{"formula": "HfZrSi2", "sg": "P4/mmm", "case": "+3% uniaxial strain along [100], other dimensions held", "xc": "SCAN", "density of states N(E) averaged over approximately E_F ± 0.2 eV [states/eV per atom]": 0.219, "average v_F [10⁵ m/s]": 4.188, "ΔE vs. the undeformed cell [meV atom⁻¹]": 8.787, "uniaxial stress (tension positive) [GPa]": 5.003}
{"formula": "cubic Au2CuGa", "sg": "#225", "xc": "PBEsol+D3", "density of states N(E) averaged over approximately E_F ± 0.2 eV [states/eV per atom]": 0.284, "average v_F [10⁵ m/s]": 11.94}
{"formula": "TiSe2", "case": "nanosheet", "xc": "PBEsol", "density of states N(E) averaged over approximately E_F ± 0.2 eV [states/eV per atom]": 0.337}
{"formula": "rhombohedral SnZn4Se4Te", "sg": "#160", "xc": "r²SCAN+rVV10", "density of states N(E) averaged over approximately E_F ± 0.2 eV [states/eV per atom]": 0.115}
{"formula": "NbMoCr3C2", "sg": "Cm", "case": "+2% uniaxial strain along [001]", "xc": "HSEsol", "remark": "doubtful: the average over energy may be far from the value at the Fermi level itself, and can even change the other way", "density of states N(E) averaged over approximately E_F ± 0.2 eV [states/eV per atom]": 0.436}
{"formula": "Y3CuSe6", "sg": "P-1", "case": "+3% uniaxial strain along [001]", "xc": "MGGAC", "density of states N(E) averaged over approximately E_F ± 0.2 eV [states/eV per atom]": 0.167}
{"formula": "tetragonal Y2Mn3NiSi4", "sg": "#115", "xc": "PBEsol", "density of states N(E) averaged over approximately E_F ± 0.2 eV [states/eV per atom]": 0.591, "spin polarisation near the Fermi level [%]": 2.22, "maximum spin magnetic moment on a single atom [μB]": 2.008}
{"formula": "tetragonal Cu2CoAl3", "sg": "#123", "xc": "PBEsol+SOC", "density of states N(E) averaged over approximately E_F ± 0.2 eV [states/eV per atom]": 0.361, "maximum spin magnetic moment on a single atom [μB]": 0.416, "highest atom-resolved orbital moment m_L in absolute value [μB]": 0.019}
{"formula": "tetragonal TiPd", "sg": "#129", "case": "constrained to the TiAg lattice", "xc": "r2SCAN", "density of states N(E) averaged over approximately E_F ± 0.2 eV [states/eV per atom]": 0.852, "average v_F [10⁵ m/s]": 2.946}
{"formula": "L12 TaCo3", "sg": "Pm-3m", "case": "-1.5% uniaxial strain along [111]", "xc": "LAK", "density of states N(E) averaged over approximately E_F ± 0.2 eV [states/eV per atom]": 0.589, "average v_F [10⁵ m/s]": 3.124}
{"formula": "LuNiC2", "sg": "P4/nmm", "xc": "PBEsol+SOC", "density of states N(E) averaged over approximately E_F ± 0.2 eV [states/eV per atom]": 0.418}
{"formula": "high-temperature cubic Ni3Sn", "case": "under an applied pressure of 4 GPa", "xc": "PBEsol", "density of states N(E) averaged over approximately E_F ± 0.2 eV [states/eV per atom]": 0.670, "average v_F [10⁵ m/s]": 4.825}
{"formula": "tetragonal Pt2Pd3", "sg": "#139", "xc": "LDA", "density of states N(E) averaged over approximately E_F ± 0.2 eV [states/eV per atom]": 1.943}
{"formula": "tetragonal CaYSeS", "sg": "#99", "xc": "r2SCAN", "density of states N(E) averaged over approximately E_F ± 0.2 eV [states/eV per atom]": 0.283, "Voigt–Reuss–Hill shear modulus [GPa]": 47.56, "Hill-averaged Young's modulus [GPa]": 117.3, "elastic constant C11 [GPa]": 130.8, "elastic constant C12 [GPa]": 68.00, "elastic constant C13 [GPa]": 21.04}
{"formula": "tetragonal TiRh4Al5", "sg": "#123", "case": "biaxially strained by -2.25% in the (001) plane", "xc": "MS-B86bl", "density of states N(E) averaged over approximately E_F ± 0.2 eV [states/eV per atom]": 0.281, "ΔE vs. the undeformed cell [meV atom⁻¹]": 11.38, "mean in-plane stress σ_∥ (positive = tensile) [GPa]": -5.970}
{"formula": "CaLaAlSn", "sg": "Amm2", "case": "on the lattice of CaLaGaSn", "xc": "HSE06", "density of states N(E) averaged over approximately E_F ± 0.2 eV [states/eV per atom]": 0.391, "average v_F [10⁵ m/s]": 3.974, "Voigt–Reuss–Hill shear modulus [GPa]": 31.93, "Hill-averaged Young's modulus [GPa]": 79.97, "VRH Poisson's ratio": 0.252, "longitudinal sound speed in the polycrystalline material [km s⁻¹]": 4.595}
{"formula": "orthorhombic Cu2Ag3Sn", "sg": "#65", "xc": "PBEsol", "density of states N(E) averaged over approximately E_F ± 0.2 eV [states/eV per atom]": 0.286}
{"formula": "hexagonal CePt2Al3", "sg": "#191", "case": "constrained to the CeNi2Al3 lattice", "xc": "HSE06", "density of states N(E) averaged over approximately E_F ± 0.2 eV [states/eV per atom]": 0.421}
{"formula": "cubic MnAl", "sg": "#221", "xc": "r²SCAN-L", "density of states N(E) averaged over approximately E_F ± 0.2 eV [states/eV per atom]": 0.997, "average v_F [10⁵ m/s]": 2.699, "spin polarisation near the Fermi level [%]": -78.41, "maximum spin magnetic moment on a single atom [μB]": 1.992, "experiment": "MnAl (τ, P4/mmm): ordered moment 1.94 μB (for Mn)"}
{"formula": "Ni3CuAl6", "sg": "P3m1", "case": "+1.5% shear strain between [1-100] and [0001]", "xc": "SOGGA", "density of states N(E) averaged over approximately E_F ± 0.2 eV [states/eV per atom]": 0.236, "ΔE vs. the undeformed cell [meV atom⁻¹]": 0.893, "τ_shear [GPa]": 1.391}
{"formula": "monoclinic ordered W0.6Mo0.4N", "sg": "#8", "case": "biaxially strained by +1% in the (001) plane", "xc": "LDA", "density of states N(E) averaged over approximately E_F ± 0.2 eV [states/eV per atom]": 0.536}
{"formula": "AlB2-type CrB2", "sg": "P6/mmm", "case": "-1% biaxial strain in the (0001) plane", "xc": "vdW-DF2", "density of states N(E) averaged over approximately E_F ± 0.2 eV [states/eV per atom]": 0.645, "average v_F [10⁵ m/s]": 3.224, "spin polarisation near the Fermi level [%]": 28.52, "maximum spin magnetic moment on a single atom [μB]": 0.954, "ΔE vs. the undeformed cell [meV atom⁻¹]": 2.926, "mean in-plane stress σ_∥ (positive = tensile) [GPa]": -6.308, "experiment": "CrB2 (P6/mmm): ordered moment 0.5 μB (for Cr, in a cycloidal order, by neutron scattering, on a very thin sample)"}
{"formula": "monoclinic ScNiTiSi2", "sg": "#12", "xc": "r2SCAN", "density of states N(E) averaged over approximately E_F ± 0.2 eV [states/eV per atom]": 0.499}
{"formula": "IrSn2", "sg": "Fm-3m", "xc": "PBEsol+SOC", "density of states N(E) averaged over approximately E_F ± 0.2 eV [states/eV per atom]": 0.450, "average v_F [10⁵ m/s]": 6.477}